InGaS3 (R3c) by PET-OMAD-S (machine-learned potential) => frequency of the lowest Γ-point optical mode (negative values denote imaginary frequencies) 73.02 1/cm
Mg2HgZnSe4 (Cm) by DFT (PBEsol) => frequency of the lowest Γ-point optical mode (negative values denote imaginary frequencies) 27.80 1/cm
MnNbO4 (Cmmm), Ru substitutional on Nb, 1 of 6 replaced by DFT (PBEsol) => ΔE_sub 4.78 eV
HfTiNb2Ge8 (C222) by PET-OMat-S (machine-learned potential) => average volume per atom 16.8 Å3/atom
TiO2 (Pnma), (010) surface, 5.7 Å film by DFT-LDA => EA 4.85 eV; vs experiment: TiO2 (rutile, P42/mnm): electron affinity = 3.9 eV (approximate)
HfSiC2 (P3m1), N substitutional on C (next to 4 Si), with 25% nitrogen by DFT-LDA (remark: doubtful) => total spin moment per cell 0.343 μB, largest local spin magnetic moment μ_spin 0.059 μB
BP (Fmm2), 2D form, 1L by DFT-LDA => IP 5.26 eV
MoS2, 2D form by r²SCAN+rVV10 => IP 6.16 eV
SnGeSiN4 (Pm) by HSE06@PBE => computed largest eigenvalue gap in the neighborhood of the Fermi level 2.814 eV, computed highest occupied to lowest unoccupied eigenvalue gap 2.814 eV
stishovite (SiO2) (P4_2/mnm), (001) face, thickness t = 12.1 Å by r²SCAN+rVV10 => IP 6.97 eV; vs experiment: SiO2 (amorphous): ionisation energy = 9.4 eV
InH2F (P4/mmm), Hg substituting for In, 1 in 8 by optB88-vdW => density of electronic states g(E) within roughly 0.4 eV on either side of the Fermi level 0.063 states/eV per atom
α-CuInSe2, (110) face, thickness t = 6.2 Å by DFT (PBEsol) => IP 5.22 eV; vs experiment: CuInSe2 (I-42d): ionisation energy = 5.65 eV (single crystal, (011) face, photoelectron spectroscopy)
brannerite-type CdV2O6 (C2/m), (010) surface, 3.5 Å film by DFT (PBEsol) => IP 7.65 eV
Cd4HgTe5 (Imm2) by DFT (PBEsol) => frequency of the lowest Γ-point optical mode (negative values denote imaginary frequencies) 21.83 1/cm
scrutinyite (PbO2), (100) face, thickness t = 5.1 Å by HSE06 hybrid DFT => IP 8.50 eV
B20 MnGe, (001) face, thickness t = 9.5 Å by DFT (PBE) => average nearest-neighbor distance 2.452 Å, slab thickness between the outermost nuclei 8.166 Å, shortest interatomic distance d_min 2.416 Å